r2SCAN run on stannite copper cadmium germanium sulfide finished: calculated max. energy gap near EF = 0.770 eV, calculated occupied-unoccupied gap = 0.770 eV; vs observed: Cu2CdGeS4 (orthorhombic wurtzite-like, Pmn21): band gap = 2.05 eV (quoted from earlier experiment)
HLE17 run on monoclinic SrCa5Se6 (C2/m, No. 12), chlorine replacing selenium (ClSe) (site 1 of 2), 1/18 substitution finished: calculated max. energy gap near EF = 2.917 eV, calculated occupied-unoccupied gap = 0.000 eV
LDA run on monoclinic RbNaZnS2 (C2/c, No. 15) finished: calculated max. energy gap near EF = 2.027 eV, calculated occupied-unoccupied gap = 2.027 eV
HSE06 run on hexagonal InGaO3, arsenic replacing oxygen (AsO) (4-fold site), 1/18 substitution finished: calculated max. energy gap near EF = 0.758 eV, calculated occupied-unoccupied gap = 0.000 eV, net spin magnetic moment per cell = 1 μB, largest on-site spin moment = 0.346 μB; vs observed: undoped InGaO3 (β-Ga2O3 type, C2/m): band gap = 3.3 eV (approximate)
HSE06 run on tetragonal Cd2Hg3Zn3Te8 (P-4, No. 81) finished: calculated max. energy gap near EF = 1.014 eV, calculated occupied-unoccupied gap = 1.014 eV
LDA run on zinc-blende indium(III) phosphide, boron replacing indium (BIn), 1/16 substitution finished: calculated max. energy gap near EF = 0.419 eV, calculated occupied-unoccupied gap = 0.419 eV; vs observed: undoped InP (sphalerite, F-43m): band gap = 1.35 eV (at Γ)
r2SCAN run on tetragonal ordered Mg0.125Zn0.875O (I-42m, No. 121) finished: calculated max. energy gap near EF = 1.450 eV, calculated occupied-unoccupied gap = 1.450 eV
GFN1-xTB (tight binding) run on 24R-silicon carbide finished: calculated max. energy gap near EF = 2.107 eV, calculated occupied-unoccupied gap = 2.107 eV; vs observed: band gap = 2.73 eV (24R)
r2SCAN+rVV10 run on monoclinic ordered AlP0.2Sb0.8 (Cm, No. 8), sulfur replacing phosphorus (SP), 1/5 substitution finished: calculated max. energy gap near EF = 0.824 eV, calculated occupied-unoccupied gap = 0.000 eV
HSE06 run on hexagonal La4MnOSe6 (P63mc, No. 186), sulfur replacing selenium (SSe) (5-fold site), 1/12 substitution finished: calculated max. energy gap near EF = 2.583 eV, calculated occupied-unoccupied gap = 2.583 eV, net spin magnetic moment per cell = 10 μB, largest on-site spin moment = 4.453 μB
DD-PBE0 run on InGaSSe (C2/m) finished: calculated max. energy gap near EF = 1.724 eV, calculated occupied-unoccupied gap = 1.724 eV
HSE12 run on monoclinic Ga5Al2As6Sb (Cm, No. 8), neutral gallium antisite on the aluminum site (GaAl) (next to 4 As), 42-atom supercell finished: calculated max. energy gap near EF = 0.900 eV, calculated occupied-unoccupied gap = 0.900 eV
HSE06 run on B1 strontia finished: calculated max. energy gap near EF = 4.782 eV, calculated occupied-unoccupied gap = 4.782 eV; vs observed: band gap = 5.7 eV
DD-RSH-CAM run on rhombohedral In2AlN3 (R3, No. 146) finished: calculated max. energy gap near EF = 1.929 eV, calculated occupied-unoccupied gap = 1.929 eV
r2SCANh run on orthorhombic In2Ga2Al3Sb7 (Imm2, No. 44), neutral gallium antisite on the indium site (GaIn), 28-atom supercell finished: calculated max. energy gap near EF = 1.212 eV, calculated occupied-unoccupied gap = 1.212 eV
HSE06 run on tetragonal scheelite bismuth orthovanadate (I41/a, No. 88), cobalt replacing bismuth (Co(Bi)), 1/4 substitution finished: calculated max. energy gap near EF = 1.859 eV, calculated occupied-unoccupied gap = 1.859 eV, net spin magnetic moment per cell = 4 μB, largest on-site spin moment = 3.078 μB
HSE06 run on orthorhombic BaGa2Se4 (Cccm, No. 66) finished: calculated max. energy gap near EF = 2.884 eV, calculated occupied-unoccupied gap = 2.884 eV
r2SCANh run on trigonal CdHgZnSe3 (P3m1, No. 156), neutral selenium antisite on the mercury site (SeHg) (site 1 of 2), 36-atom supercell finished: calculated max. energy gap near EF = 1.315 eV, calculated occupied-unoccupied gap = 1.315 eV
HSE06 run on FrBrCl3 (P1), neutral Cl vacancy (site 1 of 6), 30-atom cell finished: calculated max. energy gap near EF = 2.315 eV, calculated occupied-unoccupied gap = 2.315 eV, net spin magnetic moment per cell = 1 μB, largest on-site spin moment = 0.504 μB
HSE06+D3(BJ) run on Ga2TeSe (P-1), neutral Te vacancy (site 2 of 2), 32-atom cell finished: calculated max. energy gap near EF = 0.531 eV, calculated occupied-unoccupied gap = 0.531 eV; vs observed: GaTe0.5Se0.5 (alloy, monoclinic, C2/m): band gap = 1.8 eV (nanostructure, photoluminescence)
optB88-vdW run on LaTaO4 (Cmc21) finished: calculated max. energy gap near EF = 3.518 eV, calculated occupied-unoccupied gap = 3.518 eV
r2SCANh run on monoclinic Ba2SiS4 (barium thiosilicate) (P21/m, No. 11), neutral vacancy on the barium sublattice (VBa) (11-fold site), 28-atom supercell (remark: doubtful: the run may have ended in a false, metastable or unconverged electronic or spin state) finished: calculated max. energy gap near EF = 3.743 eV, calculated occupied-unoccupied gap = 0.000 eV
GW (G₀W₀@r2SCAN) run on β-InSe (P63/mmc) finished: calculated max. energy gap near EF = 1.413 eV, calculated occupied-unoccupied gap = 1.413 eV; vs observed: band gap = 1.34 eV (12 K, photoluminescence)
B3LYP run on trigonal KNaCd2Sb2 (P-3m1, No. 164), cesium replacing potassium (CsK), 1/4 substitution (remark: doubtful: it relaxed to a cell whose proportions differ from the given one's by over 8%) finished: calculated max. energy gap near EF = 0.888 eV, calculated occupied-unoccupied gap = 0.888 eV
HSE06 run on rhombohedral Ca2AgO6I (R3, No. 146) (remark: doubtful) finished: calculated max. energy gap near EF = 2.881 eV
HSE06 run on trigonal TlHgGaF6 (P312, No. 149) finished: calculated max. energy gap near EF = 4.242 eV, calculated occupied-unoccupied gap = 4.242 eV
DD-RSH-CAM run on orthorhombic Ba4AgAuO6 (Cmcm, No. 63), sulfur replacing oxygen (SO) (site 3 of 3), 1/12 substitution finished: calculated max. energy gap near EF = 4.048 eV, calculated occupied-unoccupied gap = 4.048 eV
rev-vdW-DF2 run on 2H-tungsten disulphide (P63/mmc, No. 194), lanthanum replacing tungsten (LaW), 1/8 substitution (remark: doubtful: the moment doesn't fit the electron count, so bands are partly filled on this k-mesh) finished: calculated max. energy gap near EF = 0.230 eV, calculated occupied-unoccupied gap = 0.000 eV; vs observed: undoped WS2 (P63/mmc): band gap = 1.32 eV (indirect, bulk)
HSE12 run on InAlN2 (Cm), neutral In vacancy (site 2 of 3), 32-atom cell finished: calculated max. energy gap near EF = 1.595 eV, calculated occupied-unoccupied gap = 1.595 eV, net spin magnetic moment per cell = 3 μB, largest on-site spin moment = 0.580 μB; vs observed: Al0.5In0.5N (alloy, wurtzite, P63mc): optical gap = 2.56 eV (film, sputtered on sapphire, degenerate n-type 10^20-10^21 cm-3, Burstein-Moss shifted)
mBJ run on tetragonal Ag6GeSO8 (I41/amd, No. 141), mercury replacing silver (HgAg) (5-fold site), 1/12 substitution (remark: doubtful) finished: calculated max. energy gap near EF = 0.352 eV
HSE06 run on Mo4S5Se2Te, neutral vacancy on the selenium sublattice (VSe) (site 2 of 2) in a sheet, 36-atom supercell finished: calculated max. energy gap near EF = 1.528 eV, calculated occupied-unoccupied gap = 1.528 eV
SCAN+rVV10 run on trigonal WMoS3Se (P-3m1, No. 164) finished: calculated max. energy gap near EF = 0.697 eV, calculated occupied-unoccupied gap = 0.697 eV